{"formula": "Ti-Al compound Ti3Al5", "sg": "Pmmm", "xc": "EAM (force field)", "V/N [Å^3/atom]": 16.6}
{"formula": "theta-Al2O3", "case": "+2% biaxial strain in the (001) plane", "experiment": "unstrained Al2O3 (C2/m): volume 9.37 Å³/atom (diffraction)", "xc": "rigid-ion Morse (force field)", "V/N [Å^3/atom]": 9.2}
{"formula": "10H-SiC", "sg": "P3m1", "experiment": "volume 10.34 Å³/atom (diffraction)", "xc": "r2SCAN meta-GGA", "V/N [Å^3/atom]": 10.3}
{"formula": "tungsten titanium oxide (WTiO4)", "sg": "Pmn2_1", "case": "at 4 GPa", "xc": "MACE-MPA-0 (machine-learned potential)", "remark": "doubtful: it relaxed to a cell whose proportions differ from the given one's by over 8%", "V/N [Å^3/atom]": 11.3}
{"formula": "ZrSi3O8", "sg": "Cm", "xc": "SevenNet-l3i5 (machine-learned potential)", "V/N [Å^3/atom]": 10.7}
{"formula": "InBSb2", "sg": "P-4m2", "case": "+1% biaxial strain in the (100) plane", "xc": "DFT (PBEsol)", "V/N [Å^3/atom]": 25.6}
{"formula": "wurtzite ZnS", "sg": "P6_3mc", "case": "-3% uniaxial strain along [11-20]", "experiment": "unstrained ZnS (P63mc): volume 19.81 Å³/atom (diffraction)", "xc": "Stillinger-Weber (force field)", "V/N [Å^3/atom]": 19.6}
{"formula": "ordered Si0.5Ge0.5", "sg": "R3m", "xc": "DFT (PBE)", "V/N [Å^3/atom]": 22.1}
{"formula": "strontium hafnium tin oxide (Sr2HfSnO6)", "sg": "P4/mmm", "xc": "DFT (PBEsol)", "V/N [Å^3/atom]": 13.6}
{"formula": "WMoS2Se2", "sg": "P-6m2", "case": "-0.75% uniaxial strain along [1-100]", "xc": "r²SCAN+D3(BJ)-ATM", "V/N [Å^3/atom]": 19.3}
{"formula": "yttrium fluoride (YF3)", "sg": "Pnma", "case": "+4.5% biaxial strain in the (001) plane", "experiment": "unstrained YF3 (Pnma): volume 11.95 Å³/atom (diffraction)", "xc": "DFT (PBE)", "V/N [Å^3/atom]": 12.7}
{"formula": "La2NCl3", "sg": "Ibam", "case": "-0.5% biaxial strain in the (001) plane", "xc": "PET-MAD-S 1.6 (machine-learned potential)", "V/N [Å^3/atom]": 24.3}
{"formula": "TiSiO4", "sg": "I-4", "xc": "DFT (PBE)", "V/N [Å^3/atom]": 21.0}
{"formula": "zirconium iodide (ZrI4)", "sg": "C2/c", "xc": "PET-OMAD-S+D3(BJ) (machine-learned potential)", "V/N [Å^3/atom]": 34.9}
{"formula": "ordered Zr0.375Ti0.625Si", "sg": "Pmm2", "case": "at 6 GPa", "xc": "PET-OMAD-S (machine-learned potential)", "remark": "doubtful: it relaxed to a cell whose proportions differ from the given one's by over 8%", "V/N [Å^3/atom]": 14.6}
{"formula": "ordered GaP0.5As0.5", "sg": "Pm", "xc": "SevenNet-l3i5 (machine-learned potential)", "V/N [Å^3/atom]": 22.1}
{"formula": "beta′-AgZn", "sg": "Pm-3m", "case": "-2.25% biaxial strain in the (001) plane", "experiment": "unstrained AgZn (Pm-3m): volume 15.72 Å³/atom (diffraction)", "xc": "PET-OMat-S (machine-learned potential)", "V/N [Å^3/atom]": 16.1}
{"formula": "BaBiO3", "sg": "Pm-3m", "case": "started as Pm-3m", "experiment": "BaBiO3 (C2/m): volume 16.51 Å³/atom (diffraction)", "xc": "DFT (PBEsol)", "V/N [Å^3/atom]": 16.6}
{"formula": "Cr3MoO12", "sg": "P4mm", "xc": "r2SCAN meta-GGA", "V/N [Å^3/atom]": 13.8}
{"formula": "TiSiC2", "sg": "P6_3mc", "case": "-3% uniaxial strain along [1-100]", "xc": "DFT (PBE)", "V/N [Å^3/atom]": 11.7}
{"formula": "ordered Ba0.5Sr0.5Zr0.5Hf0.5O3", "sg": "Pmmm", "case": "at 7.5 GPa", "xc": "DFT (PBEsol)", "V/N [Å^3/atom]": 13.7}
{"formula": "cubic KTaO3", "experiment": "volume 12.69 Å³/atom (298 K, diffraction)", "xc": "MACE-MPA-0 (machine-learned potential)", "V/N [Å^3/atom]": 13.1}
{"formula": "Ge2SbGaTe5", "sg": "P3m1", "xc": "rev-vdW-DF2", "V/N [Å^3/atom]": 28.4}
{"formula": "ordered FeSe0.5Te0.5", "sg": "Pmmn", "xc": "DFT (PBEsol)", "V/N [Å^3/atom]": 16.0}